Computed values

Tl3SeF (space group No. 11), (010) facet, 8.4 Å slab by HSE06 → computed minimum direct band gap 2.332 eV
LiO2Cl (space group P42/ncm), sheet, 3 layers by GW (G₀W₀@PBEsol) (remark: doubtful) → computed minimum direct band gap 6.317 eV
GaAlSSe2 (space group No. 9) by HSE06 → computed minimum direct band gap 3.233 eV
lead dioxide (space group No. 12) by HSE06 → computed minimum direct band gap 0.840 eV
Ca2MgWO6 (space group P21/c), (010) surface, 8.3 Å film by HSE06 → computed minimum direct band gap 3.585 eV
lithium peroxide (space group No. 62), (001) facet, 9.2 Å slab by HSE06 → computed minimum direct band gap 4.028 eV; vs lab value: bulk LiO (P63/mmc): optical gap = 3.0 eV (powder, 295 K, UV/Vis diffuse reflectance)
α-zirconium nitride chloride (space group No. 59), nanosheet, thickness of 2 layers by r²SCAN+rVV10 → computed minimum direct band gap 2.246 eV; vs lab value: bulk ZrNCl (R-3m): smallest direct gap = 3.4 eV (at an unstated temperature, by optical absorption)
cadmium sulfide (space group No. 160) by HSE06 → computed minimum direct band gap 2.161 eV; vs lab value: CdS (P63mc): band gap = 2.5 eV (298 K)
ordered W0.25Mo0.75SeTe (space group No. 8), nanosheet, 1 layer thick by r²SCAN+D3(BJ) → computed minimum direct band gap 1.385 eV
In5NP4 (space group No. 160) by HISS → computed minimum direct band gap 0.205 eV
Rb2PdN2O4Cl2 (space group Cmce), (001) surface, 11.6 Å film by HSE06 → computed minimum direct band gap 3.792 eV
GaAlS3 (space group No. 62) by HISS → computed minimum direct band gap 4.350 eV, direction-averaged hole mass m_h (harmonic mean) 2.878 m_e